Simulation summary

According to DFT (PBEsol), ordered Ba₀.₂₅Sr₀.₇₅Al₂ (P3m1) (in the BaCa₃Al₈ lattice) has an e-ph resistivity at room temperature (I ∥ ab) of 26.12 μΩ·cm, a ρ_ph(300 K) along c of 38.34 μΩ·cm, an e-ph coupling constant of 0.410 and a mean free path l_e of conduction electrons at room temperature of 6.470 nm.
At the DFT (r2SCAN) level, Ga6AlN7 (I-4m2) shows an effective mass of electrons of 0.20 m_0.
According to DFT (PBEsol), NaGaS2 (I-42d) (on the lattice of AgGaS2) (remark: without LO-TO splitting) has a highest-frequency Γ mode without LO–TO splitting of 390 cm^-1.
According to DFT (PBEsol), CdIn₂GeAs₄ (I-42m) has an average volume per atom of 26.6 A^3/atom.
According to DFT (PBEsol), Ti2Pt2Ni2InAl (P-4m2) has a C33 of 213.8 GPa, a C44 of 74.74 GPa, a Poisson's ratio ν_H in the Hill approximation of 0.402, a longitudinal wave velocity of the polycrystalline aggregate of 4.673 km s⁻¹, a polycrystalline shear wave velocity of 1.895 km s⁻¹ and an elastic-constant Debye temperature T_D of 262.3 K.
Measurements on BaNiO3 (P63mc) find a volume of 13.20 Å³/atom (diffraction). According to DFT (r2SCAN), BaNiO3 (P63mc) (remark: doubtful) has an average volume per atom of 13.2 A^3/atom.
At the DFT (PBEsol) level, Ta₂WNb₂ (I4mm) shows an electrical resistivity at 300 K of 12.7 μΩ·cm.
At the HISS level, C15 NbCr2 (Fd-3m) (+1% biaxial strain in the (001) plane) (remark: without LO-TO splitting) shows a highest-frequency Γ mode without LO–TO splitting of 441 cm^-1.